{"compound": "AlZn8Pt6", "space_group": "R-3, #148", "system": "neutral point defect H_{i}, 30 atoms/cell", "method": "r²SCAN", "density of states N(E) averaged over approximately E_F ± 0.4 eV [states/eV per atom]": 0.350}
{"compound": "BaCoTaO5", "space_group": "C2/c", "system": "(110) surface, 10.6 Å film", "method": "r²SCAN", "largest on-site spin moment [μ_B]": 2.819}
{"compound": "LuO2", "space_group": "C2/m, #12", "system": "point defect Ca_{Lu}, 1 of 8 replaced", "method": "optB88-vdW", "remark": "doubtful: it includes the strain energy of another functional's geometry", "energy of substitution [eV]": 3.1}
{"compound": "In3Ca4", "space_group": "R-3, #148", "method": "optPBE-vdW", "remark": "doubtful: it includes the strain energy of another functional's geometry", "formation energy [eV/atom]": -0.5}
{"compound": "Rh2CrTe4", "space_group": "C2/m, #12", "method": "PBEsol", "a-axis lattice constant [Å]": 12.78, "b-axis lattice constant [Å]": 4.015, "c-axis lattice parameter [Å]": 6.971, "D_calc [g/cm3]": 8.402, "nearest-neighbor distance averaged over all atoms [Å]": 2.656, "β angle of the conventional unit cell [°]": 121.9}
{"compound": "CaLaNiCu", "space_group": "Amm2", "system": "(110) surface, 7.1 Å film", "method": "HSE06", "theoretical bandgap energy [eV]": 0.0}
{"compound": "Ta4NbIr5", "space_group": "P4/mmm", "system": "Sc substituting for Ta (site 2 of 2), 1 in 16", "method": "MACE-MPA-0 (machine-learned potential)", "energy of substitution [eV]": -0.1}
{"compound": "In4PtMg", "space_group": "I4/mcm, #140", "system": "point defect Al_{Pt}, 1 of 4 replaced", "method": "HSEsol", "density of states N(E) averaged over approximately E_F ± 0.4 eV [states/eV per atom]": 0.258}
{"compound": "CrPS4", "space_group": "C2/m, #12", "method": "r²SCAN+rVV10", "largest on-site spin moment [μ_B]": 2.844, "measured": "ordered moment = 2.8 μB (for Cr, give or take 0.1, at 3 K, by neutron diffraction, on a powder)"}
{"compound": "InGa2Al2BAs6", "space_group": "Cm", "method": "PET-OMAD-S (machine-learned potential)", "bulk modulus [GPa]": 69}
{"compound": "VSr3PO8", "space_group": "R3m, #160", "method": "optB88-vdW", "remark": "doubtful: it includes the strain energy of another functional's geometry", "excess enthalpy over a mechanical mixture of R-3m Sr3V2O8 and R-3m Sr3P2O8 [meV per atom]": 10.46}
{"compound": "GaAl2N2P", "space_group": "P3m1", "system": "(11-20) surface, 6.7 Å film", "method": "r²SCAN+D3(BJ)", "E_vac − E_VBM [eV]": 5.2}